Simulation summary

[DFT (PBEsol)] TaBiSn2O6 in R-3: calculated E_g (direct) = 2.043 eV
[optB86b-vdW] Pb2F2ClBr in P4mm, uniaxial strain ∥ [100]: +1.5%: calculated E_g (direct) = 2.953 eV
[DFT (PBE)] ordered Ta1.5Nb0.5O5 in Pm, (100)-plane biaxial strain: +4.5%: calculated E_g (direct) = 1.907 eV
[PBE0@PBE] MgCaF4 in P4/mmm, (100)-plane biaxial strain: -1%: calculated E_g (direct) = 9.198 eV
[PBE0@PBE] ZnSr2TeO6 in C2/m: calculated E_g (direct) = 3.968 eV [expt.: band gap = 4.14 eV (powder, 298 K, diffuse reflectance)]
[r2SCAN meta-GGA] YSiGeNbS8 in I-4m2, biaxially strained by -3% in the (001) plane, cell otherwise fixed: calculated E_g (direct) = 1.292 eV
[HSE06@PBE] Al3P2As in Pmm2, strained +2.4% in shear between [001] and [100]: calculated E_g (direct) = 2.089 eV
[DFT (PBE)] AlInN2 in P4/mmm: calculated E_g (direct) = 2.116 eV [expt.: Al0.5In0.5N (alloy, wurtzite, P63mc): optical gap = 2.56 eV (film, sputtered on sapphire, degenerate n-type 10^20-10^21 cm-3, Burstein-Moss shifted)]